Computed values

Q: What does r2SCAN give for AuCu3-type YSn3 [Pm-3m]?
A: The volume is 25.9 Å^3/atom.

Q: What does mBJ give for moganite (silicon dioxide) [C2/c] (uniaxial strain ε = +1% along [001])?
A: The hole effective mass mh* harmonically averaged over directions is 3.903 m_0.

Task: estimate the rVV10 result for Ti2TaNbN4 [Pmm2].
Answer: calculated band gap 0.00 eV

Q: What does SevenNet-l3i5 (machine-learned potential) give for ZnSnAl4O8 [C2/m]?
A: The formation energy per atom is -2.20 eV/atom.

Task: estimate the PBE result for MgHgZnTe3 [C222].
Answer: CBM effective mass 0.08 m_0

Q: What does MACE-MPA-0 (machine-learned potential) give for GdLaO3 [P3m1]?
A: The formation energy per atom is -3.58 eV/atom.

Experimentally, unstrained SrSb2O6 (P-31m) has a band gap of 5.0 eV (powder, optical).
Task: estimate the MS2 result for strontium metaantimonate (SrSb2O6) [P-31m] (with the lattice vectors of SrBi2O6).
Answer: calculated band gap 2.21 eV

Task: estimate the PBEsol result for a 2D slab of ordered Sb2S1.5Se0.5Te (uniaxial strain εxx = +4%, x ∥ shortest lattice vector) (remark: without LO-TO splitting).
Answer: maximum zone-center phonon frequency (no LO-TO splitting) 246 cm⁻¹